According to DFT (PBEsol), orthorhombic SrCu₂PbSe₄ (space group #40) has a density of states N(E) averaged over approximately E_F ± 0.4 eV of 0.507 states/eV per atom.
According to DFT (PBEsol), trigonal ordered Mg₀.₁₂₅Zn₀.₈₇₅S₀.₇₅Se₀.₂₅ (space group #156) (+3% biaxial strain in (0001), no Poisson relaxation) has an electron band mass of 0.14 m₀.
At the DFT-LDA level, rhombohedral ordered MnZr₀.₅Ti₀.₅O₃ (space group #146) (+1.5% biaxial strain in (0001), no Poisson relaxation) shows a magnetization M of 0.00 Bohr magnetons per atom.
At the DFT (PBE) level, monoclinic ZnGa₂Te₄ (space group #5) shows a volume per atom of 31.5 Å³/atom.
At the DFT (PBE) level, monoclinic CoNiAl (space group #8) (+2% biaxial strain in (001), no Poisson relaxation) shows a density of states N(E) averaged over approximately E_F ± 0.2 eV of 0.925 states/eV per atom, a spin polarization near the Fermi level of -40.51 %, a largest on-site spin moment of 0.777 Bohr magnetons, an E_strain of 9.963 meV/atom and a mean in-plane stress σ_∥ (positive = tensile) of 6.808 GPa.
At the DFT (PBE) level, cubic ordered Sn₀.₅Si₀.₅O₂ (space group #216) shows a unit-cell parameter a of 8.167 angstrom, a crystallographic density D_x of 2.570 g cm⁻³ and an avg. NN distance r_NN of 1.669 angstrom.
According to PET-MAD-S 1.6 (machine-learned potential), rhombohedral ordered Hf₀.₄Ti₀.₆C (space group #166) (under biaxial strain of -0.5% in the (0001) plane) has an E_strain of 0.922 meV/atom and a mean in-plane stress σ_∥ (positive = tensile) of -2.660 GPa.
According to rigid-ion Morse (force field), trigonal MgZn₂O₃ (space group #156) (uniaxially strained by -3% along [11̄00]) has an E_strain of 3.115 meV/atom and a longitudinal stress in uniaxial tension (+) or compression (−) of -2.720 GPa.
At the DFT (PBEsol) level, PbSiC2 (space group Pmm2) shows a density of states N(E) averaged over approximately E_F ± 0.2 eV of 0.303 states/eV per atom and an average Fermi velocity of 7.916 10⁵ m/s.
At the DFT (PBE) level, SrCaZr2O6 (space group Imm2) (at 10 GPa) shows a volume per atom of 13.1 Å³/atom.
At the DFT-LDA level, monoclinic Y₃GaAlN₅ (space group #8) (remark: doubtful: it includes the strain energy of another functional's geometry) shows a ΔE_f of -1.53 eV atom⁻¹.
At the r²SCAN+rVV10 level, hexagonal MoP (under 4.5 GPa pressure) shows a resistivity–mean free path product in the basal plane of 12.85 10⁻¹⁶ Ω m² and a c-axis resistivity–mean free path product of 9.089 10⁻¹⁶ Ω m².
At the DFT (r2SCAN) level, CuAlC2O6 (space group R-3) (-1.5% biaxial strain in the (0001) plane) shows a volume per atom of 9.0 Å³/atom.
According to PBE+D3(BJ), rhombohedral MoSTe (space group #160) (remark: without LO-TO splitting) has a highest-frequency Γ mode without LO–TO splitting of 414 cm-1.
At the DFT (PBE) level, tetragonal ordered Sn₀.₁₂₅Ge₀.₁₂₅Si₀.₇₅ (space group #111) (uniaxially strained by +1.5% along [110]) shows a unit-cell parameter a of 5.683 angstrom, a c-axis lattice parameter of 5.621 angstrom, a crystallographic density D_x of 3.292 g cm⁻³, an avg. NN distance r_NN of 2.426 angstrom, a shortest bond length from Ge to its first coordination sphere of 2.441 angstrom and a distance from Ge to its farthest first-shell neighbor of 2.452 angstrom.
According to DFT (r2SCAN), BaHg (space group Pm-3m) has a volume per atom of 35.9 Å³/atom.
According to DFT (PBEsol), C (space group Ia-3) has a volume per atom of 5.5 Å³/atom. Experimentally, C (Fd-3m) has a volume of 5.67 Å³/atom (diffraction).
At the MACE-MPA-0 (machine-learned potential) level, RbAu3Se2 (space group P-3m1) (+0.75% uniaxial strain along [0001]) shows a volume per atom of 31.8 Å³/atom. When unstrained RbAu3Se2 (P-3m1) is measured, the volume is 28.17 Å³/atom (diffraction).
At the DFT (PBEsol) level, tetragonal Ca₂TiSnO₆ (space group #87) (at the lattice parameters of Pb₂TiSnO₆) shows a min. optical phonon freq. at Γ (imag. as negative) of -139.5 cm-1.
At the DFT (PBE) level, cubic perovskite CsCaCl₃ shows a unit-cell parameter a of 5.465 angstrom, a crystallographic density D_x of 2.842 g cm⁻³, an avg. NN distance r_NN of 2.959 angstrom, a shortest bond length from Ca to its first coordination sphere of 2.732 angstrom and a distance from Ca to its farthest first-shell neighbor of 2.732 angstrom. Experiment gives it a = 5.396 Å (perovskite) and a density of 2.9 g/cm³.
At the DFT (PBEsol) level, cubic CoFe (space group #227) (remark: doubtful) shows a magnetization M of 1.76 Bohr magnetons per atom. In experiments on Fe0.5Co0.5 (Pm-3m), the saturation moment per atom is 2.42 μB (magnetization).
According to GFN1-xTB (tight binding), orthorhombic NbSi₃C₂Ge₂ (space group #38) (remark: doubtful: it relaxed to a cell whose proportions differ from the given one's by over 8%) has a volume per atom of 16.3 Å³/atom.
According to DFT (PBEsol), K2NiF4-type Ba₂RuO₄ has a density of states N(E) averaged over approximately E_F ± 0.4 eV of 0.516 states/eV per atom.
According to revPBE, orthorhombic V₃CrO₈ (space group #65) (under biaxial strain of +0.5% in the (001) plane) has a magnetization M of 0.42 Bohr magnetons per atom.
According to DFT (r2SCAN), a nanosheet of BiSbTe₃ (remark: doubtful) has an ionisation energy of 5.37 eV.
At the LAK level, rhombohedral NaYbS₂ (space group #166) (uniaxial [0001] strain of +2%, laterally clamped) (remark: 4f levels left out) shows a calculated E_g of 3.07 eV. When unstrained NaYbS2 (R-3m) is measured, the optical gap is 2.7 eV (roughly, at an unstated temperature, by optical absorption).
According to MS2, a nanosheet of SbVN₂Cl₂ has a work function of 5.70 eV.
According to MACE-MPA-0+D3(BJ) (machine-learned potential), wurtzite GaN (under biaxial strain of +3% in the (112̄0) plane) (remark: without LO-TO splitting) has a highest-frequency Γ mode without LO–TO splitting of 627 cm-1. When unstrained GaN (P63mc) is measured, the highest zone-centre phonon is 692 cm⁻¹ (300 K, inelastic x-ray scattering).
At the PBE+D3(BJ) level, trigonal SiSSe (space group #156) ([11̄00]–[0001] shear strain: +2.25%) (remark: without LO-TO splitting) shows a highest-frequency Γ mode without LO–TO splitting of 516 cm-1.
At the r²SCAN+rVV10 level, CuBr-IV shows a min. optical phonon freq. at Γ (imag. as negative) of 36.67 cm-1.
According to DFT (r2SCAN), Zr3VC4 (space group Pm-3m) (+2% biaxial strain in the (110) plane, other dimensions held) has an avg. NN distance r_NN of 2.322 angstrom, a shortest bond length from Zr to its first coordination sphere of 2.322 angstrom and a distance from Zr to its farthest first-shell neighbor of 2.345 angstrom.
At the MACE-MPA-0 (machine-learned potential) level, trigonal NbWCN (space group #156) shows a volume per atom of 10.6 Å³/atom.